HoRu2Si2 (I4/mmm): theory against experiment

Lattice constant a. Experiment gives 4.148 Å (diffraction). Calculations give 4.14 Å with DFT (PBEsol).

Lattice constant c. Experiment gives 9.516 Å (diffraction). Calculations give 9.484 Å with DFT (PBEsol).

Volume. In the lab it is 16.37 Å³/atom (diffraction). Calculations give 16.6 Å³/atom with PET-OMat-S (machine-learned potential), 16.26 Å³/atom with DFT (PBEsol) and 16.37 Å³/atom with DFT (r2SCAN).